Calculated properties

CoNiCu intermetallic (I4mm), +2% biaxial strain in the (100) plane
functional: EAM (force field)
elastic strain energy: 8.032 meV per atom
average in-plane stress (tensile positive): 5.348 GPa

rock salt ScN
functional: AM05
V/N: 11.2 Å3/atom
measured: volume = 10.94 Å³/atom (diffraction)

Ge
functional: PBE+D3(BJ)
Voigt–Reuss–Hill shear modulus: 45.49 GPa
Hill-averaged Young's modulus: 110.0 GPa
elastic stiffness coefficient c11: 107.5 GPa
elastic stiffness coefficient c12: 40.73 GPa
elastic stiffness coefficient c44: 55.94 GPa
νH: 0.209
measured: shear modulus = 55 GPa (polycrystal, 298 K), Young's modulus = 132 GPa, C11 = 128.8 GPa (300 K), C12 = 48.3 GPa (single crystal, 298 K, adiabatic), C44 = 68 GPa (diamond, 300 K), Poisson's ratio = 0.278 (diamond cubic, 125 to 375 K)

CrV4TaO12 (Cmmm)
functional: r2SCAN
remark: doubtful: it includes the strain energy of another functional's geometry
E_f: -2.70 eV atom⁻¹